At the HSE06 level, tetragonal GeSi2 (#119) shows a calculated smallest direct gap of 1.190 eV.
According to r2SCAN, ilmenite-type lithium niobate (#148) has a calculated smallest direct gap of 4.426 eV. In the lab, LiNbO3 (R3c) shows a smallest direct gap of 4.3 eV (single crystal, 298 K, direct transition).
According to WC, NaInCl4 (I-4) has a calculated smallest direct gap of 3.709 eV.
At the HSE06@PBE level, vacancy-ordered double perovskite cesium hexabromoplatinate (#225) shows a calculated smallest direct gap of 2.396 eV. Measurements on it find an optical gap of 1.88 eV (powder).
According to LDA, tetragonal B7N5P2 (#119) has a calculated smallest direct gap of 1.036 eV.
At the HSE06 level, orthorhombic Ca2BeSbBi (#36) shows a calculated smallest direct gap of 1.145 eV.
At the ωB97X level, triclinic Cs2Na2HfSe3S (#1) shows a calculated smallest direct gap of 7.777 eV.
At the LDA level, vacancy-ordered double perovskite cesium hexachloroplumbate(IV) shows a calculated smallest direct gap of 1.055 eV.
According to HSE06, CaH2CdO2Cl2 (P3m1) has a calculated smallest direct gap of 4.796 eV.
At the r2SCAN+SOC level, orthorhombic Rb2PdS2 (#71) (uniaxial [100] strain of +1%) shows a calculated smallest direct gap of 1.754 eV.
According to HSE06, Na3Ag3Sb2 (R-3m) (+2% uniaxial strain along [0001]) has a calculated smallest direct gap of 1.091 eV, an energy relative to the unstrained cell of 1.222 meV/atom and a uniaxial stress, positive in tension of 0.729 GPa.
At the HSE06 level, alpha-vanadium(V) oxide (#59) (under biaxial strain of -0.5% in the (001) plane) shows a calculated smallest direct gap of 3.788 eV. When unstrained V2O5 (Pmmn) is measured, the smallest direct gap is 2.3 eV (powder, diffuse reflectance).
According to mTASK, Ca3Ti2O7 (I4/mmm) (on the lattice of Sr3Ti2O7) has a calculated smallest direct gap of 3.272 eV. Experiment gives unstrained Ca3Ti2O7 (Cmc21) a band gap of 3.94 eV (single crystal, 300 K, optical absorption).
At the revPBE0 level, tetragonal Ga3NP2 (#119) shows a calculated smallest direct gap of 1.807 eV.
According to r2SCAN+D3(BJ), In2BiSbS2 (Cm) (-3% uniaxial strain along [010], other dimensions held) has a calculated smallest direct gap of 1.017 eV.
According to HSE06, AlScIn2N4 (Cmmm) has a calculated smallest direct gap of 2.224 eV.
At the LDA level, trigonal Sb5AlN3P3 (#156) (remark: doubtful: the gap is so narrow that the bands may be crossed or inverted) shows a calculated smallest direct gap of 0.551 eV.
According to TASK, ceria (cerium dioxide) (uniaxial [110] strain of +2.4%) has a calculated smallest direct gap of 2.454 eV. In experiments on unstrained CeO2 (cubic fluorite, Fm-3m), the smallest direct gap is 3.27 eV (powder, UV-vis absorption).
According to HSE06, cubic NbPtIn (#216) has a calculated smallest direct gap of 1.041 eV and a hole mass (harmonic mean over directions) of 0.231 m_e.
According to LDA, trigonal NaCaScF6 (#143) has a calculated smallest direct gap of 6.719 eV.
According to GW (G0W0 from PBEsol), Zn3Se2Te (Pmm2) has a calculated smallest direct gap of 1.883 eV.
According to DD-RSH-CAM, rhombohedral sodium lutetium sulfide (NaLuS2) (#166) (under biaxial strain of -3% in the (0001) plane) has a calculated smallest direct gap of 4.711 eV.
According to optB88-vdW, rhombohedral ordered Ga0.5Al0.5P0.75Sb0.25 (#160) (remark: doubtful: the gap is so narrow that the bands may be crossed or inverted) has a calculated smallest direct gap of 0.044 eV.
According to r2SCAN0, monoclinic PbSiS2Se2 (#5) has a calculated smallest direct gap of 2.239 eV.
At the B3PW91 level, orthorhombic ordered AlP0.75Sb0.25 (#38) (-3.6% [100] uniaxial strain, lateral dimensions fixed) shows a calculated smallest direct gap of 1.159 eV.
According to N12, tetragonal Sb2O2Se (#139) (remark: doubtful: the gap is so narrow that the bands may be crossed or inverted) has a calculated smallest direct gap of 1.053 eV.
At the HSE06+D3 level, orthorhombic YTeBr (#59) (under biaxial strain of +2% in the (001) plane) shows a calculated smallest direct gap of 2.410 eV, an energy relative to the unstrained cell of 7.048 meV/atom and a mean in-plane stress, positive in tension of 1.568 GPa.
According to PBEsol, Hg2TiSe2S2 (Fmm2) has a calculated smallest direct gap of 0.995 eV.
At the HSE06+D3(BJ) level, trigonal Zr2TiS2Se4 (#164) shows a calculated smallest direct gap of 0.391 eV.
According to PBEsol, orthorhombic Na2PdF3Br (#38) has a calculated smallest direct gap of 0.184 eV.
According to HISS, orthorhombic BeB2C2 (#58) has a calculated smallest direct gap of 3.070 eV.
According to RS-DDH, rhombohedral ordered MgS0.5Se0.5 (#166) (at 2.5 GPa) has a calculated smallest direct gap of 4.005 eV.